Calculated properties

Task: estimate the DFT (PBEsol) result for KInSi (space group P-6m2).
Answer: bulk elastic modulus 29 GPa

Q: What does SevenNet-l3i5 (machine-learned potential) give for NiO (space group #166) (under uniaxial strain of -1.5% in the [11-20] direction)?
A: The V/N is 9.4 Å³ per atom.
When unstrained NiO (Fm-3m) is measured, the volume is 9.08 Å³/atom (diffraction).

Q: What does PET-MAD-S 1.6 (machine-learned potential) give for Sc2SbSe (space group P-6m2)?
A: The bulk elastic modulus is 76 GPa.

Q: What does r2SCAN meta-GGA give for Zr2Fe2Al (space group #71) (under uniaxial strain of +3% in the [100] direction)?
A: The cell parameter a is 4.202 Å, the lattice parameter b is 5.129 Å, the lattice parameter c is 7.547 Å, the density ρ is 6.558 g/cm^3, the mean nearest-neighbour distance is 2.416 Å and the shortest Al–neighbor distance in the first coordination shell is 2.589 Å.